Simulation summary

At the r2SCAN meta-GGA level, AlTaO4 [Pbcn] shows a volume of 10.0 Å³ per atom. When AlTaO4 (Pbcn) is measured, the volume is 10.06 Å³/atom (diffraction).

According to r2SCAN+rVV10, tantalum monocarbide [P63/mmc] has an avg. imaginary dielectric constant from band-to-band transitions (800–2500 nm) of 60.2, a spectrally averaged (700–1350 nm) volume-normalised absorption of a small nanosphere in water of 3.1 μm² per μm³ and a spectrally averaged (400–700 nm) volume-normalised absorption of a small nanosphere in water of 20.8 μm² per μm³.